With GFN1-xTB (tight binding), we obtain for wurtzite InAs ((11-20) biaxial strain, ε = -2.4%) an energy relative to the unstrained cell of 6.300 meV/atom and a mean in-plane stress, positive in tension of -1.139 GPa. With DFT-PBE, we obtain for ordered PbZr0.5Hf0.5O3 [P4mm] a formation energy of -2.51 eV/atom. Calculations on TaRu [P4/mmm] ((110) biaxial strain, ε = +2%) with revTPSS yield a volume of 15.8 Å³/atom. Measurements on unstrained TaRu (P4/mmm) find a volume of 15.96 Å³/atom (diffraction). Calculations on MgAl2 [Fd-3m] with MEAM (force field) (remark: without LO-TO splitting) yield a highest zone-center phonon frequency of 413 cm-1.